DFT results

MgBi2O4 in C2/m
functional: LAK
average electron effective mass: 0.63 mₑ

NbWMoS6 in P3m1
functional: rVV10
bulk modulus: 58 GPa

GeAs4STe6 in P-3m1
functional: LDA
computed min. direct gap: 0.422 eV

C4H5N3O5 in P-1, ε_biax = +0.75% in the (001) plane
functional: HSE06+D3
computed bandgap energy: 3.76 eV

KBi2NbS6 in C2/m
functional: PBEsol
orientationally averaged effective hole mass (harmonic average): 0.822 mₑ

FeNi4In5 in P4/mmm
functional: MACE-MPA-0 (machine-learned potential)
remark: without LO-TO splitting
top zone-centre optical mode: 170 cm-1

Eu2Zn7Al in P-4m2, -1% uniaxial strain along [110]
functional: HSE06
net magnetization: 1.45 μB/atom

Ir3B2 in Imma, -0.5% [001] uniaxial strain
functional: PBEsol
D(E) averaged from about 0.2 eV below to about 0.2 eV above EF: 0.356 states/eV per atom
strain energy per atom: 0.453 meV per atom
uniaxial stress (tension positive): -2.285 GPa

Pb2CdSnSe4 in R3m
functional: PET-MAD-S 1.6 (machine-learned potential)
Hill shear modulus: 19.21 GPa
isotropic Young's modulus in the Voigt–Reuss–Hill (VRH) scheme: 51.30 GPa
elastic stiffness c11: 73.01 GPa
elastic stiffness c12: 41.94 GPa
elastic stiffness c13: 40.08 GPa
elastic stiffness c33: 75.69 GPa

Cd2SnHg3Te6 in Cm, at p = 6 GPa
functional: PBEsol
volume per atom: 25.4 Å³/atom

UO2Cl2 in R-3m
functional: LDA
remark: doubtful
average electron effective mass: 5.97 mₑ

MnCu4In in F-43m, UUDD spin arrangement
functional: LDA
net magnetization: 0.00 μB/atom

Au6In2Ag in C2/m
functional: PBEsol
volume per atom: 18.0 Å³/atom

C28H16S2 in P2_1/c, at p = 3 GPa
functional: LDA
computed min. direct gap: 1.892 eV

ordered HgBeSe0.5Te1.5 in P3m1, ε_biax = +1.6% in the (10-10) plane
functional: r2SCAN
strain energy per atom: 3.918 meV per atom
average in-plane stress (tensile positive): 1.445 GPa

In7N3Sb2As2 in P1
functional: r2SCAN
remark: doubtful: a label or description may not fit the structure that was computed
distance from indium to the furthest atom in its first coordination sphere: 2.770 Å

AlGeTe3 in P-31m
functional: r²SCAN+rVV10
remark: doubtful
average electron effective mass: 0.40 mₑ

TaVSi6C8 in Pm, +1.5% [100] uniaxial strain
functional: PBEsol
reflectance at 589 nm: 31.56 %
refractive index n (λ = 589 nm): 3.354
optical extinction coefficient at a wavelength of 589 nm: 0.803
refractive index n (λ = 193 nm): 3.065
optical extinction coefficient at a wavelength of 193 nm: 1.879

Y3Sc2SiTe5 in C2/m, +0.8% biaxial strain in the (010) plane
functional: r2SCAN
volume per atom: 30.1 Å³/atom

PbSnTe2 in P4/mmm, ε_biax = -0.75% in the (001) plane
functional: TPSS
remark: doubtful: the gap is so narrow that the bands may be crossed or inverted
computed bandgap energy: 0.11 eV

MgLa3N in Pmmm, under biaxial strain of -3% in the (010) plane, other dimensions fixed
functional: HSE06
computed bandgap energy: 0.00 eV

RhLi7 in Fm-3m
functional: PBEsol
lowest Γ-point phonon frequency excluding acoustic modes (imaginary reported as negative): 103.8 cm-1

Cs2NbI6 in Fm-3m, under biaxial strain of +2.4% in the (110) plane, other dimensions fixed
functional: r2SCAN
remark: doubtful: a missing or small moment may come from starting with too little spin, or none
D(E) averaged from about 0.2 eV below to about 0.2 eV above EF: 1.238 states/eV per atom

TaRuCu3Pt in Cc
functional: PBEsol
D(E) averaged from about 0.4 eV below to about 0.4 eV above EF: 0.730 states/eV per atom
ΔE relative to the R3m configuration: -9.133 meV per atom

ordered InSb0.5As0.5 in P-4m2, -1% [110] uniaxial strain
functional: PBEsol
volume per atom: 31.3 Å³/atom

ordered Ta0.5Nb0.5Co2 in P-3m1
functional: AM05
remark: doubtful
volume per atom: 12.2 Å³/atom

AuAgCl6 in P312, ε_biax = +2.25% in the (0001) plane
functional: r2SCAN
volume per atom: 24.2 Å³/atom

NaTbS2 in R-3m
functional: r2SCAN
remark: doubtful: the cells may be in different spin or electronic states, so their differences needn't come from the stated change
ΔEf: -2.08 eV atom⁻¹

ZrVNbSb in I4/mmm
functional: r2SCAN
D(E) averaged from about 0.2 eV below to about 0.2 eV above EF: 0.757 states/eV per atom

NpCo2Ge2 in I4/mmm
functional: HSE12s
remark: doubtful
volume per atom: 17.4 Å³/atom

HfPo in P6_3/mmc
functional: PET-MAD-S 1.6 (machine-learned potential)
volume per atom: 25.8 Å³/atom
experimental value: volume = 23.95 Å³/atom (diffraction)

CaAt2 in P-3m1
functional: HSE06+D3
bulk modulus: 10 GPa